Crystal, Space group, Case, Functional, Remark, Result, measured
HfPtSi, "F-43m, No. 216", -, PET-OMAD-S (machine-learned potential), without LO-TO splitting, highest-frequency Γ mode without LO–TO splitting 266 cm-1, -
YZn₂Ga₂, "I4/mmm, No. 139", -, vdW-DF3-opt2, -, formation energy per atom -0.44 eV per atom, -
t-ZrO₂, -, -2% biaxial strain in the (100) plane, GW (G0W0@PBEsol), -, computed direct band gap 5.655 eV, "ZrO2 (tetragonal, P42/nmc): smallest direct gap 5.87 eV (film, nanostructure, 5 nm layers in Al2O3 nanolaminate, Al2O3 absorption subtracted, optical transmission and reflection)"
delafossite YCuO₂, "R-3m, No. 166", +4.5% shear strain between [11-20] and [1-100], vdW-DF3-opt1, -, computed direct band gap 2.715 eV, -
CsZnScF₆, "P312, No. 149", -, r2SCAN+SOC, -, volume 18.7 Å³/atom, -
In3BiSb4O12, P1, -, SevenNet-l3i5 (machine-learned potential), -, θ_D from the mean sound velocity 210.4 K, -
K3RbBr4, Cmmm, on the lattice of K3RbCl4, DD-RSH-CAM, -, computed band gap 7.97 eV, -
NaCl-type ThN, -, -, DFT (LDA), -, electronic density of states near the Fermi level (within about 0.2 eV) 0.495 states/eV per atom; average band velocity magnitude at E_F 6.996 10⁵ m/s, -
SrRu₃Ga₂, "P6/mmm, No. 191", -, PBEsol+DMFT, -, largest long-lived d-shell local moment in the paramagnetic state 0.419 μB; max. d-shell μ_inst 1.555 μB; quasiparticle mass enhancement 1.470, -
CdNbNi₂, "P4/mmm, No. 123", -, DFT-HSE06, -, computed band gap 0.00 eV, -
monoclinic HfO2, P21/c, at 2 GPa, vdW-DF2, -, volume 12.1 Å³/atom, HfO2 (P21/c) at ambient pressure: volume 11.53 Å³/atom (diffraction)
BaV₂O₆, "C2/m, No. 12", -, DFT-PBEsol, -, a 11.75 Å; lattice parameter b 3.731 Å; c-axis length 7.452 Å; D_calc 3.459 g/cm3; avg. NN distance r_NN 1.813 Å; lattice angle β of the conventional cell 99.97 degrees, -